Calculated properties

compound & symmetry & case & method & remark & result & experiment \\
\hline
RuTi$_{3}$ & Fm-3m & - & DFT-LDA & - & D(E) averaged from about 0.2 eV below to about 0.2 eV above E$_{F}$ 1.697 states/eV per atom; mean carrier speed at the Fermi energy 3.245 10⁵ m/s; max. atomic spin moment m$_{s}$ 0.000 μ_B & - \\
C$_{20}$H$_{16}$Br$_{2}$ & P-1 & P = 6 GPa & rVV10 & doubtful: the cell isn't fully relaxed & average volume per atom 8.3 Å3/atom & C20H16Br2 (P-1) at ambient pressure: volume 10.60 Å³/atom (133 K, diffraction) \\